C2H7CeO8S (P-1): theory against experiment

Volume
- calculated, r2SCAN+rVV10: 9.54 Å³/atom
- expt.: 9.84 Å³/atom (100 K, diffraction)